Simulation summary

Calculations on a two-dimensional crystal of antimony trisulfide [Pnma] (2 layers thick) with PBE+D3(BJ) yield a valence band maximum below the vacuum level of 5.34 eV. Calculations on the (11-20) surface of Li2NbBiO6 [R-3] (film thickness 5.2 Å) with HSE06@PBE yield an electron affinity of 5.32 eV. Calculations on the (11-20) surface of NaBiS2 [R-3m] (4.0 Å film) with DFT-LDA yield an electron affinity of 2.85 eV. Calculations on the (11-20) surface of ordered SnSi1.5Ge0.5C2 [P3m1] (film thickness 6.9 Å) with DFT-LDA yield a DOS near EF (about ±0.2 eV) of 0.195 states/eV per atom. With PBE+D3, we obtain for a two-dimensional crystal of CaCdI4 [P2/m] (1L) a calculated lowest direct bandgap of 2.702 eV. With DFT-LDA, we obtain for the (001) surface of Ni3Sn4 [C2/m] (14.9 Å film) a work function Φ of 4.59 eV. With GGA-PBEsol, we obtain for ordered Zr0.5Ti0.5GeO4 [Immm] a mixing energy relative to TiGeO4 and ZrGeO4 in the Cmmm structure of 5.728 meV/atom. Calculations on the (010) surface of ordered NiGe0.5Si0.5 [P21/m] (film thickness 6.8 Å) with GGA-PBEsol yield a work function Φ of 4.78 eV. Calculations on the (110) surface of LuReNiAl [F-43m] (film thickness 6.7 Å) with PBE+rVV10L (remark: doubtful: it includes the strain energy of another functional's geometry) yield a surface formation energy of 1.69 J/m². With RPBE, we obtain for Hf2TiVSi8 [Cm] (remark: doubtful: it includes the strain energy of another functional's geometry) an E_f of -0.40 eV/atom. Measurements on BP (F-43m) find a smallest direct gap of 4.25 eV (film, photo- and electroreflectance). With WC, we obtain for the (110) surface of zinc blende boron phosphide (film thickness 11.3 Å) a calculated lowest direct bandgap of 1.074 eV. Experimentally, Lu2Si2O7 (C2/m) has an optical gap of 7.15 eV (10 K, exciton peak in synchrotron VUV luminescence excitation). With HSE, we obtain for C-type lutetium pyrosilicate a calculated band gap of 6.54 eV. Calculations on Vac_Be (q = 0) in RbBe2BO3F2 [R32] (36 atoms per supercell, pure elements as reference) with r²SCAN yield a ΔEf of 10.96 eV. As measured, Se (P3221) has a hole mass of 1.4 m_e (trigonal, density-of-states). With rev-vdW-DF2, we obtain for trigonal selenium a harmonic average of the effective mass of holes over crystal directions of 0.216 mₑ. With GGA-PBE, we obtain for Hf_Zr in Zr2CN [R-3m] (12.5% Hf substitution) a lattice constant a of 3.287 Å, a lattice parameter c of 16.11 Å, a mean dopant–neighbour distance over the 6 closest atoms of 2.308 Å and a relative variation of the volume per atom of -0.491 %. Calculations on VSeO4 [P21/c] with r²SCAN yield a maximum site-projected spin moment of 0.701 Bohr magnetons. With r²SCAN, we obtain for the (010) surface of Y2Sc3N5 [Immm] (film thickness 4.7 Å) a calculated band gap of 0.93 eV. With GGA-PBE, we obtain for the (11-20) surface of ordered CdS0.8Se0.2 [R3m] (film thickness 6.3 Å) a valence band maximum below the vacuum level of 5.85 eV. With r²SCAN, we obtain for the (100) surface of CoPd [Pmmn] (6.6 Å film) a magnetization M of 1.21 μB/atom. With GGA-PBE, we obtain for a (11-20)-oriented film of ordered Hf0.5Zr0.5 (thickness ≈ 10 Å, Fe substituted for the outermost Hf) a magnetization M of 0.02 μB/atom. Calculations on P_N (site 3 of 4) in Ga5ScN6 [R3] (site fraction 1/12) with r²SCAN yield a lattice constant a of 5.698 Å, a lattice parameter c of 16.00 Å, a mean dopant–neighbour distance over the 4 closest atoms of 2.253 Å and a relative variation of the volume per atom of 5.524 %. With DFT-LDA, we obtain for molybdenum phosphide [P63/mmc] an E_f of -0.73 eV/atom. With GGA-PBEsol, we obtain for MgZn2-type HfAl2 a volume per atom of 16.9 A^3/atom. In the lab, SiO2 (quartz, P3121) shows a mean surface energy of 0.78 J/m² (powder). Calculations on the (0001) surface of α-quartz silica (film thickness 9.2 Å) with GGA-PBE yield a surface formation energy of 2.22 J/m². With HSE06@PBE, we obtain for a two-dimensional crystal of GeSb2Se2Te2 (remark: doubtful) an electron affinity of 3.91 eV. Calculations on a neutral S-on-Ag antisite in AgCuS [Cmcm] (24-atom cell) with r²SCAN yield a max. displacement of host atoms of 0.553 Å. With GGA-PBE, we obtain for the (001) surface of CoNiAs2 [Pnnm] (film thickness 9.1 Å) a work function Φ of 4.97 eV. Calculations on Vac_As (q = 0) (site 2 of 5) in ordered InP0.375As0.625 [Pm] (32 atoms per supercell, pure elements as reference) with r²SCAN yield a ΔEf of 2.77 eV. Calculations on the (11-20) surface of MnCoGe [P63/mmc] (film thickness 6.0 Å) with MACE-MPA-0 (machine-learned potential) yield a surface formation energy of 1.52 J/m². With SCAN, we obtain for the (001) surface of InGaAlN3 [P21] (14.6 Å film) an electron affinity of 4.22 eV. With r²SCAN, we obtain for a neutral S vacancy (next to 1 Cd and 3 Zn) in Cd3ZnS2Se2 [P3m1] (32-atom cell, from the pure elements) a ΔEf of 3.14 eV. With GGA-PBEsol, we obtain for a neutral Zr vacancy in ZrTi3N4 [Pm-3m] (32-atom cell) a DOS near EF (about ±0.4 eV) of 0.397 states/eV per atom.